Calculated properties

MgCu₂HfTe₄ [I4̄2m, #121], -2% biaxial strain in the (001) plane / r²SCAN / lattice constant a: 6.107 Å / lattice constant c: 12.63 Å / density: 5.927 g/cm³ / mean distance to the nearest neighbour: 2.635 Å / shortest distance from Hf to its first shell of neighbours: 2.738 Å / longest distance from Hf to its first shell of neighbours: 2.738 Å
TaAu5 [C2/m], at 3 GPa / r²SCAN / lattice constant a: 12.27 Å / lattice constant b: 2.864 Å / lattice constant c: 6.107 Å / density: 18.65 g/cm³ / mean distance to the nearest neighbour: 2.832 Å / shortest distance from Au to its first shell of neighbours: 2.815 Å
ordered Cd₀.₅Hg₀.₂₅Zn₀.₂₅Te [P4̄m2, #115] / GGA-PBEsol / lattice constant a: 4.519 Å / lattice constant c: 12.80 Å / density: 6.360 g/cm³ / mean distance to the nearest neighbour: 2.750 Å
KIrS2 [R3m], +1.5% uniaxial strain along [0001] / HSE / lattice constant a: 3.670 Å / lattice constant c: 20.86 Å / density: 6.047 g/cm³ / mean distance to the nearest neighbour: 2.583 Å / shortest distance from K to its first shell of neighbours: 3.127 Å / longest distance from K to its first shell of neighbours: 4.027 Å
ordered Cs₀.₅K₀.₅CaP [P4mm, #99] / r²SCAN / lattice constant a: 5.059 Å / lattice constant c: 7.823 Å / density: 2.605 g/cm³ / mean distance to the nearest neighbour: 3.086 Å
ordered Sn₀.₂₅Si₀.₇₅ [P3̄m1, #164], +1.5% uniaxial strain along [0001] / r²SCAN / lattice constant a: 4.017 Å / lattice constant c: 13.58 Å / density: 3.553 g/cm³ / mean distance to the nearest neighbour: 2.432 Å / shortest distance from Si to its first shell of neighbours: 2.381 Å / longest distance from Si to its first shell of neighbours: 2.638 Å
KNbO3 [Amm2], -0.8% biaxial strain in the (010) plane / r²SCAN / lattice constant a: 3.934 Å / lattice constant b: 5.743 Å / lattice constant c: 5.696 Å / density: 4.645 g/cm³ / mean distance to the nearest neighbour: 2.063 Å / shortest distance from O to its first shell of neighbours: 1.874 Å [measured: KNbO3 (Amm2): a = 3.971, b = 5.697, c = 5.72 Å (diffraction, on the paper's own axes); unstrained KNbO3 (rhombic, Amm2): density 4.64 g/cm³]
AgCuCdSiS₄ [I4̄, #82] / r²SCAN / lattice constant a: 5.554 Å / lattice constant c: 10.66 Å / density: 4.444 g/cm³ / mean distance to the nearest neighbour: 2.265 Å
Sn₃Pb₃S₂Se₄ [C2, #5] / r²SCAN / lattice constant a: 7.388 Å / lattice constant b: 12.98 Å / lattice constant c: 7.386 Å / density: 6.757 g/cm³ / mean distance to the nearest neighbour: 2.865 Å / β of the conventional cell: 109.6 °
YCo2P2 [I4/mmm] / r²SCAN / lattice constant a: 3.836 Å / lattice constant c: 9.348 Å / density: 6.489 g/cm³ / mean distance to the nearest neighbour: 2.373 Å / shortest distance from Co to its first shell of neighbours: 2.224 Å / longest distance from Co to its first shell of neighbours: 2.224 Å
Au4CuGa [Cmmm] / r²SCAN / lattice constant a: 4.113 Å / lattice constant b: 11.35 Å / lattice constant c: 4.146 Å / density: 15.80 g/cm³ / mean distance to the nearest neighbour: 2.703 Å
La₆AsP₃Se₂ [C2, #5], +1.6% biaxial strain in the (100) plane / r²SCAN / lattice constant a: 7.382 Å / lattice constant b: 13.18 Å / lattice constant c: 7.580 Å / density: 5.558 g/cm³ / mean distance to the nearest neighbour: 3.019 Å / shortest distance from La to its first shell of neighbours: 2.996 Å
NdInOSe2 [P4/nmm], at 3 GPa / GGA-PBEsol / lattice constant a: 3.947 Å / lattice constant c: 12.94 Å / density: 7.131 g/cm³ / mean distance to the nearest neighbour: 2.476 Å / shortest distance from O to its first shell of neighbours: 2.296 Å / longest distance from O to its first shell of neighbours: 2.296 Å
beta-Si₃N₄, +1% uniaxial strain along [0001] / r²SCAN / lattice constant a: 7.592 Å / lattice constant c: 2.935 Å / density: 3.180 g/cm³ / mean distance to the nearest neighbour: 1.732 Å / shortest distance from Si to its first shell of neighbours: 1.729 Å / longest distance from Si to its first shell of neighbours: 1.743 Å [measured: unstrained Si3N4 (β, P63/m): a = 7.607, c = 2.911 Å (ceramic, sintered with BeO and MgO additions, X-ray diffraction), density 3200 kg/m³]
ordered Cd₀.₈Zn₀.₂S₀.₈Se₀.₂ [R3m, #160] / r²SCAN / lattice constant a: 4.123 Å / lattice constant c: 50.63 Å / density: 4.828 g/cm³ / mean distance to the nearest neighbour: 2.492 Å
Zr₅Al₂ [C2/m, #12], at 6 GPa / r²SCAN / lattice constant a: 9.871 Å / lattice constant b: 4.065 Å / lattice constant c: 6.953 Å / density: 6.114 g/cm³ / mean distance to the nearest neighbour: 2.970 Å / mean distance from the Zr site to its 12 nearest neighbours: 3.042 Å